Simulation summary

formula	space group	case	method	remark	result	experiment
CGaV2	P6_3/mmc	-	DFT (PBEsol)	-	formation energy -0.60 eV atom⁻¹	-
Ba2MnSe6Ti	P-3m1	biaxial ε∥ = +2.25%, (0001) plane	hybrid DFT (HSE06)	not the ground state	cell volume per atom 27.1 Å³/atom	-
F6MnRh	R-3	-	PET-OMat-S (machine-learned potential)	not the ground state	cell volume per atom 13.7 Å³/atom	-
MgS2SeSn2	I4/mmm	-	DFT (r2SCAN)	-	calculated lowest direct band-gap energy E_dir 0.961 eV	-
Ga2Pd4ScZr	P-6m2	-	DFT (PBEsol)	-	calculated band gap Eg 0.00 eV	-
CaMgPd2Si2	P-3m1	on the lattice of CaMgPd2Ga2	hybrid DFT (HSE06)	-	calculated band gap Eg 0.00 eV	-
Sr2BiH2	I4/mmm	-	BEEF-vdW	-	cell volume per atom 24.4 Å³/atom	-
GeHfNbTi	P4mm	cell parameters taken from HfTiNbSn	WC	-	DOS within ~0.2 eV of EF 0.840 states/eV per atom; average electron speed at the Fermi level 3.049 10⁵ m/s	-
Ga2AlP2As	Cm	-0.8% uniaxial strain along [100]	GFN1-xTB (tight binding)	-	E(ε) − E(0) 0.398 meV atom⁻¹; stress along the uniaxial loading direction (positive for tension) -0.708 GPa	-
Ag3AuSe2	R-3c	-	MS2	-	calculated band gap Eg 0.24 eV	Ag3AuSe2 (I4132): band gap 0.9 eV (powder, diffuse reflectance)
GeCd2Zn3O6	R3	-	DFT (r2SCAN)	-	lowest optical phonon frequency at Γ (imaginary shown as negative) 65.44 cm^-1	-
ordered Sn0.25Si0.75O2	Pmmm	-	MS-B86bl	-	CBM effective mass 0.35 m_e	-
FeAl	Cmcm	-	DFT (r2SCAN)	without LO-TO splitting	highest Γ-point phonon frequency 402 cm^-1	-
AgCu2SbTe4	I-42m	under biaxial strain of +1.5% in the (110) plane, other dimensions fixed	DFT (PBEsol)	-	DOS within ~0.2 eV of EF 0.316 states/eV per atom; E(ε) − E(0) 4.771 meV atom⁻¹; average of the two in-plane principal stresses (tension taken as positive) 1.693 GPa	-
AlBi2O6Sc	R3	-	DFT (PBEsol)	-	transverse wave speed cT in a polycrystalline solid 2.807 km/s; ΘD (elastic) 404.3 K	-
RaS2Sr	R-3m	-	SCAN+rVV10	-	cell volume per atom 31.3 Å³/atom	-
O5SrTeZn	C2/c	-	r²SCAN+D3(BJ)-ATM	-	cell volume per atom 13.4 Å³/atom	-
Br6NaRb2Rh	P-3m1	-	DFT (r2SCAN)	-	cell volume per atom 33.3 Å³/atom	-
LaPb2S3	P-3m1	-	DFT (r2SCAN)	-	formation energy -1.22 eV atom⁻¹	-
AgCoSc2	P4/mmm	at 1.5 GPa	hybrid DFT (HSE06)	-	DOS within ~0.2 eV of EF 0.476 states/eV per atom; spin polarisation of the electronic states near the Fermi level 16.80 %; max. atomic spin moment ms 1.752 μB	-
Hf2Nb2In	I4/mmm	-	hybrid DFT (HSE06)	-	DOS within ~0.2 eV of EF 0.710 states/eV per atom	-
AlGa2La3Mg3Si3	C2	-	DFT (r2SCAN)	-	cell volume per atom 23.7 Å³/atom	-
YAl2	P6/mmm	-1% biaxial strain in the (0001) plane	MACE-MPA-0 (machine-learned potential)	without LO-TO splitting	highest Γ-point phonon frequency 361 cm^-1	-
ordered In0.5Al0.5Se	Pnma	-	DFT (PBEsol)	-	CBM effective mass 0.26 m_e	-